{"formula": "SrPd3Al2 intermetallic", "sg": "P6/mmm", "xc": "r²SCAN", "bulk modulus B_0 [GPa]": 108}
{"formula": "ZnAg2SiTe4", "sg": "I-4", "xc": "r²SCAN", "bulk modulus B_0 [GPa]": 47}
{"formula": "barium lanthanum oxide Ba4LaO5", "sg": "I4", "xc": "r²SCAN+rVV10", "bulk modulus B_0 [GPa]": 81}
{"formula": "Zr5Co2", "sg": "C2/c", "xc": "r²SCAN", "bulk modulus B_0 [GPa]": 115}
{"formula": "calcium palladium phosphide CaPd3P", "sg": "P4/nmm", "xc": "r²SCAN", "bulk modulus B_0 [GPa]": 117}
{"formula": "iridium gallium bismuth phosphide IrGa15Bi8P8", "sg": "C2", "xc": "r²SCAN+rVV10", "bulk modulus B_0 [GPa]": 62}
{"formula": "smithsonite (ZnCO3)", "sg": "R-3c", "measured": "bulk modulus = 124 GPa", "xc": "r²SCAN+rVV10", "bulk modulus B_0 [GPa]": 142}
{"formula": "RaPt5 intermetallic", "sg": "P6/mmm", "xc": "r²SCAN", "bulk modulus B_0 [GPa]": 158}
{"formula": "Ni7FeTa16O48", "sg": "C2/m", "xc": "r²SCAN+U", "bulk modulus B_0 [GPa]": 210}
{"formula": "L12 ScPt3", "sg": "Pm-3m", "xc": "r²SCAN", "bulk modulus B_0 [GPa]": 219}
{"formula": "tetragonal Cr2CuO4", "sg": "I41/amd", "measured": "bulk modulus = 152 GPa (powder, 300 K, diamond-cell X-ray diffraction in helium)", "xc": "r²SCAN+U", "bulk modulus B_0 [GPa]": 189}
{"formula": "Sc6Se5S", "sg": "C2/m", "xc": "r²SCAN", "bulk modulus B_0 [GPa]": 84}
{"formula": "lanthanum copper sulfide LaCuS2", "sg": "P21/c", "xc": "r²SCAN", "bulk modulus B_0 [GPa]": 71}
{"formula": "langasite-type TaGa3Sr3Si2O14", "xc": "r²SCAN", "bulk modulus B_0 [GPa]": 106}
{"formula": "GaLiSi2O6", "sg": "C2/c", "xc": "r²SCAN", "bulk modulus B_0 [GPa]": 130}
{"formula": "Li3LaBi2", "sg": "P-3m1", "xc": "r²SCAN", "bulk modulus B_0 [GPa]": 39}